{"formula": "cubic CsPbBr₃", "sg": "Pm3̄m, No. 221", "case": "sheared by +5.4% between the [001] and [110] axes", "xc": "GGA-PBEsol", "remark": "doubtful: a reported test of magnetic order or of stability may not show what is said of it", "lowest optical phonon at the zone centre (negative if imaginary) [cm⁻¹]": -25.06}
{"formula": "HfMoN₂", "sg": "P6̄m2, No. 187", "xc": "PET-OMat-S (machine-learned potential)", "shear modulus (Hill average) [GPa]": 145.4, "Young's modulus (Hill average) [GPa]": 370.5, "elastic constant C11 [GPa]": 406.7, "elastic constant C12 [GPa]": 129.6, "elastic constant C13 [GPa]": 225.8, "elastic constant C33 [GPa]": 575.3}
{"formula": "alpha-MoSi₂", "xc": "GGA-PBE", "volume [Å³/atom]": 13.6, "measured": "volume 13.42 Å³/atom (diffraction)"}
{"formula": "Ba₂ZrNbO₆", "sg": "P4/mmm, No. 123", "xc": "GGA-PBE", "volume [Å³/atom]": 14.6}
{"formula": "TiVN₂", "sg": "Pmm2, No. 25", "case": "(010) in-plane biaxial strain of +1%", "xc": "GFN1-xTB (tight binding)", "volume [Å³/atom]": 8.8}
{"formula": "In4AlGa3N7P", "sg": "Pm", "case": "+4.5% biaxial strain in the (001) plane", "xc": "PET-MAD-S 1.6 (machine-learned potential)", "volume [Å³/atom]": 14.9}
{"formula": "hexagonal La₂O₃", "sg": "P3̄m1, No. 164", "xc": "r2SCAN meta-GGA", "remark": "doubtful", "hole mass (harmonic mean over directions) [m_e]": 1.873}
{"formula": "Cs₂AuInBr₆", "sg": "P4/mmm, No. 123", "case": "in the Cs₂AuInI₆ lattice", "xc": "GGA-PBEsol", "mean distance to the nearest neighbour [Å]": 3.026, "mean distance from the Br site to its 2 nearest neighbours [Å]": 2.921}